DFT results

When Fe7Co (space group Fmmm) is calculated with PET-OMat-S (machine-learned potential), the cell volume per atom is 11 Å³ per atom.
When BaMnAs<sub>2</sub>O<sub>8</sub> (space group C2/m, #12) is calculated with SevenNet-0 (machine-learned potential) (remark: not the ground state), the cell volume per atom is 15 Å³ per atom.
When fluorite calcium fluoride is calculated with DFT (LDA), the cell volume per atom is 13 Å³ per atom. In experiments on it, the volume is 13.50 Å³/atom (100 K, diffraction).
When Ca3PBrCl2 (space group P4/mmm) is calculated with DFT-HSE06, the cell volume per atom is 27 Å³ per atom.
We ran DFT-PBEsol on ordered Sn<sub>0.5</sub>Ge<sub>0.5</sub>Pb<sub>3</sub> (space group P-42m, #111) and found that its cell volume per atom is 38 Å³ per atom.
When SrPt<sub>2</sub>As<sub>2</sub> (space group P2<sub>1</sub>/c, #14) is calculated with PET-OMAD-S (machine-learned potential), the cell volume per atom is 20 Å³ per atom.
We ran SevenNet-0 (machine-learned potential) on CsKI<sub>2</sub>O<sub>6</sub> (space group Pm, #6) and found that its cell volume per atom is 20 Å³ per atom.
When CoPt<sub>6</sub>Ni<sub>5</sub> (space group Cmmm, #65) is calculated with DFT-PBEsol, the cell volume per atom is 13 Å³ per atom.
When NiGe4 (space group P4/nbm) is calculated with PET-OMat-S (machine-learned potential), the cell volume per atom is 17 Å³ per atom.
When ZrNbTa<sub>2</sub>Si<sub>2</sub> (space group P4mm, #99) is calculated with GAM, the cell volume per atom is 17 Å³ per atom.
When HfTaSeS3 (space group Pm) is calculated with r²SCAN+rVV10, the cell volume per atom is 21 Å³ per atom.
We ran SevenNet-l3i5 (machine-learned potential) on β-dysprosium dihydride and found that its cell volume per atom is 12 Å³ per atom. Experiment gives it a volume of 11.72 Å³/atom (diffraction).
We ran SevenNet-0 (machine-learned potential) on SnSO (space group P2<sub>1</sub>3, #198) and found that its cell volume per atom is 16 Å³ per atom.
When LiBaSr<sub>3</sub>B<sub>3</sub>N<sub>6</sub> (space group R-3m, #166) is calculated with PET-OMAD-S (machine-learned potential), the cell volume per atom is 15 Å³ per atom.
We ran PET-OMat-S (machine-learned potential) on ScIrCoGa (space group F-43m, #216) and found that its cell volume per atom is 14 Å³ per atom.
We ran DFT-HSE06 on PdAu<sub>5</sub>InSb (space group Amm2, #38) and found that its cell volume per atom is 18 Å³ per atom.
We ran DFT-r2SCAN on Ti4Ta2C5 (space group C2/m) and found that its cell volume per atom is 11 Å³ per atom.
When Cs2SrSn2S4 (space group C2/m) is calculated with DFT (LDA), the cell volume per atom is 30 Å³ per atom.
We ran DFT-r2SCAN on Sc<sub>2</sub>Ru<sub>4</sub>GaIn (space group P4/mmm, #123) and found that its cell volume per atom is 16 Å³ per atom.
We ran MACE-MPA-0 (machine-learned potential) on MgCd<sub>2</sub>S<sub>2</sub>Se (space group Imm2, #44) and found that its cell volume per atom is 27 Å³ per atom.
We ran DFT-PBEsol on Pb<sub>3</sub>SSe<sub>2</sub> (space group C2/c, #15) and found that its cell volume per atom is 28 Å³ per atom.
We ran SevenNet-0 (machine-learned potential) on CuHg<sub>2</sub>GaTe<sub>2</sub>S<sub>2</sub> (space group C2, #5) and found that its cell volume per atom is 27 Å³ per atom.
We ran DFT-PBEsol on Ba<sub>4</sub>Pt<sub>8</sub>As<sub>3</sub>P (space group C222, #21) and found that its cell volume per atom is 27 Å³ per atom.
We ran SOGGA11 on Mg<sub>2</sub>SbPO<sub>6</sub> (space group Cmcm, #63) and found that its cell volume per atom is 14 Å³ per atom.
We ran DFT-r2SCAN on La<sub>2</sub>AgGa<sub>10</sub> (space group C2/m, #12) and found that its cell volume per atom is 20 Å³ per atom.
When Lu<sub>3</sub>Se<sub>2</sub>S<sub>2</sub> (space group P-1, #2) is calculated with DFT-PBEsol, the cell volume per atom is 23 Å³ per atom.
We ran DFT-r2SCAN on CuMnBiSe<sub>3</sub> (space group P2<sub>1</sub>/m, #11) (remark: not the ground state) and found that its cell volume per atom is 23 Å³ per atom.
We ran DFT-r2SCAN on BaMgAuZn (space group R3m, #160) and found that its cell volume per atom is 27 Å³ per atom.
When CuNi2Ag3Al2 (space group Pmm2) is calculated with EAM (force field), the cell volume per atom is 15 Å³ per atom.
We ran MACE-MPA-0 (machine-learned potential) on InGa5Al2N4P4 (space group P1) and found that its cell volume per atom is 16 Å³ per atom.
We ran MACE-MPA-0 (machine-learned potential) on Pd<sub>8</sub>Si<sub>2</sub>S (space group C2/m, #12) (remark: doubtful: it relaxed to a cell whose proportions differ from the given one's by over 8%) and found that its cell volume per atom is 15 Å³ per atom.
We ran DFT-PBEsol on Ca2HfO4 (space group Pbam) and found that its cell volume per atom is 13 Å³ per atom.